Simulation summary

Formula; Space group; Case; Functional; Remark; Result; measured
Tc2NbTa; -; (110) slab, roughly 9 Å in thickness, outermost Ta sites occupied by Hf; PBE; -; calculated band gap 0.00 eV; -
Ti2PbCaO6; P4mm; neutral lead-on-titanium antisite (site 1 of 2), 40 atoms per supercell, pure elements as reference; MS2; doubtful: it includes the strain energy of another functional's geometry; formation energy 8.81 eV; -
ilmenite-type lithium metaniobate(0001) slab; -; film thickness 18.5 Å; PBEsol; -; ionization potential 6.65 eV; -
L12 GaFe3; Pm-3m; -; r2SCAN+rVV10; -; net magnetic moment 1.80 μB per atom; -
Ni2RuCo2Si10; Imm2; -; PBE; -; formation energy -0.40 eV per atom; -
Pb3SeTe2(10-10) slab; P-3m1; film thickness 15.5 Å; LDA; doubtful: it includes the strain energy of another functional's geometry; surface energy 0.48 J/m²; -
Sc2ZnS4; Fd-3m; -; LAK; -; "calculated widest gap near the Fermi level 1.304 eV; calculated gap between filled and empty levels 1.304 eV"; optical gap 2.1 eV (at 300 K, by optical measurement)
Sn2Ge2TeSe3; Cm; -; PBE; -; formation energy -0.31 eV per atom; -
Li12HgAg3; Pm-3m; -; SevenNet-l3i5 (machine-learned potential); -; "shear modulus (Hill average) 5.86 GPa; Young's modulus (Hill average) 16.04 GPa; highest zone-centre vibration of the computed cell 324.2 cm⁻¹; energy of mixing from HgLi3 and AgLi3 in the Fm-3m structure 5.212 meV/atom; Poisson's ratio (Hill average) 0.370"; -
GaAs (gallium monoarsenide); -; (110) facet, film thickness 8.1 Å; SCAN; -; electron affinity 3.91 eV; electron affinity 4.07 eV (single crystal, (110) face, photoelectric threshold minus gap)
Al4Ba(100) slab; I4/mmm; film thickness 13.7 Å; r²SCAN; -; work function 3.49 eV; -
Ti3NiO6; R3; N substituting for O (site 1 of 2), 16.7% N; PBEsol; -; "net spin moment of the cell 1 μB; largest spin moment on one atom 0.964 μB"; -
Ge2AsP; Cm; -; PBE0@PBE; -; calculated smallest direct gap 1.173 eV; -
Nb2ZrHfO8; Pm; -; PBEsol; -; formation energy -3.04 eV per atom; -
Ag2ReCl6; R-3; 2D form, 1L; vdW-DF-C09; -; electron affinity 5.69 eV; -
Fe2Ni3; C2/m; (100) surface, 3.6 Å film; PBE; -; calculated band gap 0.00 eV; -